DFT results

CuGeAs2 in I-42d by DFT-HSE06 (remark: without LO-TO splitting) → highest phonon wavenumber at q = 0 (without LO–TO splitting) 262 cm^-1
zinc monosulfide in P6_3mc, +1% biaxial strain in the (0001) plane by DFT-PBEsol (remark: without LO-TO splitting) → highest phonon wavenumber at q = 0 (without LO–TO splitting) 335 cm^-1 [experiment: unstrained ZnS (F-43m): highest zone-centre phonon = 277 cm⁻¹ (Raman scattering at room temperature)]
MgCdZn3S5 in R3m, +1% uniaxial strain along [1-100] by DFT-r2SCAN (remark: without LO-TO splitting) → highest phonon wavenumber at q = 0 (without LO–TO splitting) 393 cm^-1
RbMgSbI6 in P312 by BEEF-vdW (remark: without LO-TO splitting) → highest phonon wavenumber at q = 0 (without LO–TO splitting) 195 cm^-1
TaRhNi4 in F-43m by DFT-PBEsol (remark: without LO-TO splitting) → highest phonon wavenumber at q = 0 (without LO–TO splitting) 441 cm^-1
Ni2CuSn in I4/mmm, +2% biaxial strain in the (001) plane by DFT-r2SCAN (remark: without LO-TO splitting) → highest phonon wavenumber at q = 0 (without LO–TO splitting) 242 cm^-1
Rb3AuC4N4 in R3c by DFT-PBEsol (remark: without LO-TO splitting) → highest phonon wavenumber at q = 0 (without LO–TO splitting) 2094 cm^-1
TaAuPtPd in I-4m2 by DFT-PBEsol (remark: without LO-TO splitting) → highest phonon wavenumber at q = 0 (without LO–TO splitting) 185 cm^-1
BaLaCuO4 in I4mm, +2% biaxial strain in the (001) plane by DFT-r2SCAN (remark: without LO-TO splitting) → highest phonon wavenumber at q = 0 (without LO–TO splitting) 512 cm^-1
ditungsten nitride in P6_3/mmc by optB88-vdW (remark: without LO-TO splitting) → highest phonon wavenumber at q = 0 (without LO–TO splitting) 548 cm^-1
CaMn2O8 in P-3m1 by rVV10 (remark: without LO-TO splitting) → highest phonon wavenumber at q = 0 (without LO–TO splitting) 960 cm^-1
dimagnesium silicate in P-3m1, +2.4% uniaxial strain along [1-100] by r2SCAN+D3(BJ) (remark: without LO-TO splitting) → highest phonon wavenumber at q = 0 (without LO–TO splitting) 989 cm^-1 [experiment: unstrained Mg2SiO4 (Fd-3m): highest zone-centre phonon = 834 cm⁻¹ (Raman)]
B2 rhodium aluminide in Pm-3m by DFT-r2SCAN (remark: without LO-TO splitting) → highest phonon wavenumber at q = 0 (without LO–TO splitting) 290 cm^-1
Sc2NbZn in P4/mmm, -3.6% biaxial strain in the (100) plane by DFT-HSE06 (remark: without LO-TO splitting) → highest phonon wavenumber at q = 0 (without LO–TO splitting) 247 cm^-1
RbBiOTe in R3m by MACE-MPA-0 (machine-learned potential) (remark: without LO-TO splitting) → highest phonon wavenumber at q = 0 (without LO–TO splitting) 249 cm^-1
Ir3Mg in Cmmm by rVV10 (remark: without LO-TO splitting) → highest phonon wavenumber at q = 0 (without LO–TO splitting) 307 cm^-1
Sc4AsSb2Bi in P2/m, -1.2% biaxial strain in the (001) plane by PET-OMAD-S (machine-learned potential) (remark: without LO-TO splitting) → highest phonon wavenumber at q = 0 (without LO–TO splitting) 262 cm^-1
AgAlSiSe4 in I-4 by DFT-PBEsol (remark: without LO-TO splitting) → highest phonon wavenumber at q = 0 (without LO–TO splitting) 414 cm^-1
MgLa2Y in P4mm, -1.6% biaxial strain in the (001) plane by DFT-HSE06 (remark: without LO-TO splitting) → highest phonon wavenumber at q = 0 (without LO–TO splitting) 212 cm^-1
Ga4NP2As in R3m, at 6 GPa by CHGNet 0.3.0 (machine-learned potential) (remark: without LO-TO splitting) → highest phonon wavenumber at q = 0 (without LO–TO splitting) 398 cm^-1
InSn in P4/mmm by optB88-vdW (remark: without LO-TO splitting) → highest phonon wavenumber at q = 0 (without LO–TO splitting) 85 cm^-1
beta-gallium sesquiselenide by PET-OMAD-S (machine-learned potential) (remark: without LO-TO splitting) → highest phonon wavenumber at q = 0 (without LO–TO splitting) 280 cm^-1
Hf3ZrTi2Au3Cu3 in Cmm2, +2.4% uniaxial strain along [001] by DFT-PBEsol (remark: without LO-TO splitting) → highest phonon wavenumber at q = 0 (without LO–TO splitting) 251 cm^-1
HfSn2GeO8 in Cmm2 by PET-OMAD-S (machine-learned potential) (remark: without LO-TO splitting) → highest phonon wavenumber at q = 0 (without LO–TO splitting) 765 cm^-1
PtCu2Al in F-43m by DFT-r2SCAN (remark: without LO-TO splitting) → highest phonon wavenumber at q = 0 (without LO–TO splitting) 287 cm^-1
LaPt5P in P4/mmm by DFT-HSE06 (remark: without LO-TO splitting) → highest phonon wavenumber at q = 0 (without LO–TO splitting) 313 cm^-1
Rb3Al2GaBi3H3 in R3, +3% uniaxial strain along [1-100], other dimensions held by DFT-r2SCAN (remark: without LO-TO splitting) → highest phonon wavenumber at q = 0 (without LO–TO splitting) 1605 cm^-1
Mo4S3SeTe4 in P3m1 by r2SCAN+rVV10 (remark: without LO-TO splitting) → highest phonon wavenumber at q = 0 (without LO–TO splitting) 434 cm^-1
NbTe2 in R3m by r2SCAN+D3(BJ) (remark: without LO-TO splitting) → highest phonon wavenumber at q = 0 (without LO–TO splitting) 239 cm^-1 [experiment: NbTe2 (monoclinic distorted 1T, C2/m): highest zone-centre phonon = 254.1 cm⁻¹ (Raman spectroscopy)]
Ca2SSe in R-3m by DFT-PBEsol (remark: without LO-TO splitting) → highest phonon wavenumber at q = 0 (without LO–TO splitting) 265 cm^-1
SnPbSe2 in P63mc by BEEF-vdW (remark: without LO-TO splitting) → highest phonon wavenumber at q = 0 (without LO–TO splitting) 186 cm^-1
Sc3Zn2Cd in P4/mmm by SevenNet-0 (machine-learned potential) (remark: without LO-TO splitting) → highest phonon wavenumber at q = 0 (without LO–TO splitting) 165 cm^-1